First-principles data

Compound & Symmetry & System & Method & Result & expt. \\
\hline
C2 Ca1 & No. 139 & -2.4% biaxial strain parallel to (110) & PET-OMAD-S (machine-learned potential) & atomic volume 14.8 A^3/atom & unstrained C2 Ca1 (P-1): volume = 16.32 Å³/atom (diffraction) \\
V2NiRu7Si6 & Fmm2 & -2.25% biaxial strain in the (001) plane & DFT-r2SCAN & cell parameter a 8.035 Å; cell length b 8.044 Å; unit-cell edge length c 12.09 Å; density 8.814 g/cc; nearest-neighbor distance averaged over all atoms 2.414 Å; shortest V–X distance (X in the first shell) 2.469 Å & - \\
Lu1 Si2 Zr1 & No. 38 & - & PET-OMat-S (machine-learned potential) & bulk modulus B 117 GPa & - \\
Mg2 Mn1 Se3 & No. 44 & parallel (FM) spin order & DFT-HSE06 & magnetization M 0.83 μB per atom & - \\
C6 Fe1 N6 Si2 & No. 164 & - & rev-vdW-DF2 & calculated bandgap 2.98 eV & - \\
Ba2 Bi1 O6 P1 & No. 225 & - & DFT-HSE06 & calculated minimum direct band gap 4.529 eV; hole effective mass (harmonic mean over directions) 1.078 m0 & - \\
Mo2 Se1 Te7 W2 & No. 156 & +1% uniaxial strain parallel to [1-100] & r²SCAN+rVV10 & cell parameter a 3.540 Å; unit-cell edge length c 28.11 Å; density 8.386 g/cc; nearest-neighbor distance averaged over all atoms 2.696 Å; shortest Se–X distance (X in the first shell) 2.572 Å; longest Se–neighbour distance in the first coordination sphere 2.581 Å & - \\
ThRhSb & F-43m & - & revM06 & calculated minimum direct band gap 2.917 eV & - \\